ordered Mg0.25Cd0.25Zn0.5Se0.5S0.5 [#5], (001) biaxial strain, ε = -1.5%; HSE; maximum first-shell bond length around selenium 2.615 Å; out-of-plane strain normal to (001) 1.632 %
rock-salt zirconium carbide, +2% [111] uniaxial strain; rev-vdW-DF2; density of states within about 0.2 eV of the Fermi energy 0.154 states/eV per atom; average band velocity magnitude at EF 5.315 10⁵ m/s; strain-induced change in total energy 5.987 meV atom⁻¹; axial stress under uniaxial loading (tensile positive) 7.553 GPa
TaV2N3 [#155]; PBEsol+DMFT; largest long-lived d-shell local moment in the paramagnetic state 0.060 Bohr magnetons; largest instantaneous d-electron local moment 1.666 Bohr magnetons; mass enhancement factor 1.203
SnGeSi4 [#156], +1.6% [0001] uniaxial strain; GFN1-xTB (tight binding); strain-induced change in total energy 2.347 meV atom⁻¹; axial stress under uniaxial loading (tensile positive) 1.876 GPa
ordered Ba0.25Ca0.75Al2 [#156]; GGA-PBEsol; K0 54 GPa
MgZnCdSe2Te [#8]; PET-OMAD-S (machine-learned potential); Voigt–Reuss–Hill shear modulus 16.64 GPa; modulus of elasticity (Hill average) 44.66 GPa; highest Γ-point phonon frequency of the simulation cell 306.1 cm^-1; mixing energy relative to MgZn2Se2Te and MgCd2Se2Te in the P3m1 structure -0.219 meV atom⁻¹; Poisson's ratio (Hill) 0.342; isotropic aggregate VP 3.755 km s⁻¹
ZrW2S5Se [Cm]; r²SCAN+rVV10; ρ 6.354 g/cm3; average nearest-neighbor distance ⟨dNN⟩ 2.455 Å; length of lattice vector a 13.52 Å; b 3.341 Å; unit cell dimension c 8.603 Å; conventional unit cell angle β 110.2 degrees
Zr2NbRuN4 [Pmm2]; r²SCAN+rVV10; formation energy -1.19 eV per atom
BaRh2Sn [R-3m], -1.5% uniaxial strain along [0001]; PET-OMAD-S (machine-learned potential) (remark: without LO-TO splitting); highest Γ-point phonon frequency 216 cm^-1
InGa3AsBi3 [#160], lattice fixed to that of InGa3AsSb3; HSE12; density of states within about 0.2 eV of the Fermi energy 0.054 states/eV per atom
Na2YBiTe3Se [#6], (010) biaxial strain, ε = -1%; GGA-PBEsol; calculated direct gap Eg,dir 1.587 eV
MgPb4S5 [#71]; GGA-PBEsol; CBM effective mass 0.21 m₀
PbSi4C [#44], -1.2% [010] uniaxial strain; DFT-LDA; volume per atom 18.6 A^3/atom
LaZrTaO6 [#163], lattice fixed to that of LaTiTaO6; evGW@r²SCAN; calculated band-gap energy 7.02 eV
ordered Ba0.8Ca0.2S [#166]; r²SCAN; CBM effective mass 0.45 m₀
laitakarite (Bi4Se2S); r²SCAN+D3(BJ); density of states within about 0.2 eV of the Fermi energy 0.090 states/eV per atom
Pb2CuZnO4 [#123]; PBEsol+DMFT; largest long-lived d-shell local moment in the paramagnetic state 0.792 Bohr magnetons; largest instantaneous d-electron local moment 0.919 Bohr magnetons
CsPbGaCl6 [#149]; r²SCAN; formation energy -1.55 eV per atom
Ti3Si [#139]; HSE; formation energy -0.46 eV per atom
HfSn2GeO8 [#35]; HSEsol; calculated band-gap energy 3.57 eV
Rb2PdF5 [#123], +2.4% (100) biaxial strain, out-of-plane dimension fixed; r²SCAN+SOC; density of states within about 0.2 eV of the Fermi energy 0.074 states/eV per atom; strain-induced change in total energy 5.709 meV atom⁻¹; average in-plane stress (tensile positive) 1.839 GPa
B1 yttrium nitride; GGA-PBEsol (remark: doubtful: the gap is so narrow that the bands may be crossed or inverted); calculated band-gap energy 0.07 eV; vs measured: band gap 1.5 eV
zinc-blende ZnTe, +1.5% shear, axes [110] and [001]; WC; calculated band-gap energy 1.11 eV; vs measured: unstrained ZnTe (F-43m): band gap 2.39 eV (2 K)
GaB2P3 [#156]; GGA-PBEsol; stiffness matrix element C44 78.81 GPa; Poisson's ratio (Hill) 0.214; Vickers hardness (empirical model) 13.21 GPa; isotropic aggregate VP 8.162 km s⁻¹; polycrystalline transverse sound velocity 4.925 km s⁻¹; θD from elastic constants 670.5 K
ZrTiPt2Si2 [P-4m2]; HSE; volume per atom 17.7 A^3/atom
ScInN2 [Pmma]; SCAN+rVV10; CBM effective mass 0.25 m₀
In2GaAl3Sb6 [#156]; PET-OMat-S (machine-learned potential) (remark: without LO-TO splitting); highest Γ-point phonon frequency 307 cm^-1
Ba2NiSbO6 [#225]; GGA-PBEsol; K0 151 GPa
Ru4CuPtAl6 [#12]; DFT-LDA (remark: doubtful: it includes the strain energy of another functional's geometry); mixing energy relative to Ru2PtAl3 and Ru2CuAl3 in the Cmmm structure -17.00 meV atom⁻¹
BaCaNi [#11]; GAM (remark: without LO-TO splitting); highest Γ-point phonon frequency 176 cm^-1
RuPSe [P21/c], at 9 GPa; PET-MAD-S 1.6 (machine-learned potential); volume per atom 15.6 A^3/atom
Sr2MnO3 [#71], +1% axial strain along [010] at fixed cross-section; MS1; density of states within about 0.2 eV of the Fermi energy 0.127 states/eV per atom; electron spin polarization in an energy window around EF 11.35 %; maximum spin magnetic moment on a single atom 3.218 Bohr magnetons